Simulation summary

Task: estimate the HSEsol result for a sheet of PbSe.
Answer: calculated Eg^dir 2.631 eV

Task: estimate the DFT-PBEsol result for ZrMo2TiSi4 (space group Pmm2).
Answer: E_f -0.4 eV per atom

Task: estimate the optB88-vdW result for rhombohedral GeSnCSe (space group R3m) (at 2 GPa).
Answer: average volume per atom 20 Å^3/atom

Task: estimate the DFT-PBE result for monoclinic zirconium oxide (space group P2_1/c) ((010) in-plane biaxial strain of -0.5%).
Answer: E_strained − E_unstrained 0.582 meV/atom and direction-averaged in-plane stress σip (positive for tension) -1.264 GPa

Q: What does DFT (LDA) give for rhombohedral VMn3O8 (space group R-3m)?
A: The DOS near EF (about ±0.4 eV) is 0.363 states/eV per atom and the largest atomic spin magnetic moment is 2.703 Bohr magnetons.

Task: estimate the DFT-r2SCAN result for CdHgZn2S4 (space group Cm) (-3.6% biaxial strain in the (010) plane, other dimensions held).
Answer: calculated Eg^dir 1.498 eV

Task: estimate the PET-MAD-S 1.6 (machine-learned potential) result for AlCu (space group Pmmn) (+1.2% biaxial strain in the (010) plane).
Answer: softest optical mode frequency at q = 0 (negative if unstable) 124.1 cm-1

Q: What does SevenNet-l3i5 (machine-learned potential) give for orthorhombic CuGaF4 (space group Cmmm)?
A: The softest optical mode frequency at q = 0 (negative if unstable) is 38.31 cm-1.

Task: estimate the DFT-PBEsol result for tetragonal Ba2TiTaO6 (space group P4/mmm) ((110) in-plane biaxial strain of -2%).
Answer: average volume per atom 13 Å^3/atom

Q: What does DFT (LDA) give for orthorhombic TiSi2O6 (space group C222)?
A: The average volume per atom is 15 Å^3/atom.

Q: What does DFT-PBE give for cubic cadmium(II) telluride (space group Fm-3m) (lattice parameters set to YbTe values)?
A: The DOS near EF (about ±0.2 eV) is 0.484 states/eV per atom and the mean carrier speed at the Fermi energy is 4.743 10⁵ m/s.

Q: What does DFT-PBEsol give for cubic ruthenium ditelluride (remark: doubtful)?
A: The E_f is -0.3 eV per atom.
Measurements on it find a formation enthalpy of -121.1 kJ/mol (powder, 298.15 K, Knudsen effusion mass spectrometry at 860-1030 K).

Q: What does DFT-PBEsol give for tetragonal Mg2CdZnS4 (space group P4mm)?
A: The softest optical mode frequency at q = 0 (negative if unstable) is -48.39 cm-1.

Task: estimate the DFT-PBEsol result for Cd2SSe (space group P3m1).
Answer: lattice constant a 4.205 Å, lattice constant c 13.72 Å, crystal density 5.308 g/cm^3, mean distance to the closest neighbouring atom 2.557 Å, minimum first-shell coordination distance d_min of S 2.520 Å and maximum first-shell bond length around sulfur 2.544 Å

Task: estimate the AM05 result for a sheet of ZrVSb2Cl2 (remark: doubtful).
Answer: electron work function 4.5 eV

Task: estimate the DFT (LDA) result for tetragonal VWO5 (space group I4mm).
Answer: crystal density 4.699 g/cm^3, mean distance to the closest neighbouring atom 1.791 Å, lattice constant a 5.025 Å, lattice constant c 8.812 Å and mean V-site bond distance (CN = 5) 1.798 Å